* AlYN2 [P-6m2, hexagonal]: SevenNet-l3i5+D3(BJ) (machine-learned potential) (remark: without LO-TO splitting) highest zone-center phonon 650 cm-1
* YScO3 [P3m1, trigonal]: DFT-PBE (remark: without LO-TO splitting) highest zone-center phonon 543 cm-1
* Al2Ru [I4/mmm, tetragonal], under an applied pressure of 15 GPa: PET-OMat-S (machine-learned potential) (remark: without LO-TO splitting) highest zone-center phonon 479 cm-1
* AlBNP [P3m1, trigonal]: DFT (LDA) (remark: without LO-TO splitting) highest zone-center phonon 895 cm-1
* GeSi3C3Sn [Pm, monoclinic]: PET-OMat-S (machine-learned potential) (remark: without LO-TO splitting) highest zone-center phonon 778 cm-1
* ordered Ge0.25Si0.75 [R3m, rhombohedral]: SevenNet-l3i5 (machine-learned potential) (remark: without LO-TO splitting) highest zone-center phonon 439 cm-1 [experiment: Ge0.25Si0.75 (diamond-type random alloy, Fd-3m): highest zone-centre phonon 502 cm⁻¹ (film, 300 K, Raman scattering)]
* MgS [F-43m], -0.75% uniaxial strain along [111]: DFT-r2SCAN (remark: without LO-TO splitting) highest zone-center phonon 339 cm-1 [experiment: unstrained MgS (Fm-3m): highest zone-centre phonon 240 cm⁻¹ (infrared spectroscopy)]
* Co2Rh [P-3m1, trigonal]: PET-OMat-S (machine-learned potential) (remark: without LO-TO splitting) highest zone-center phonon 269 cm-1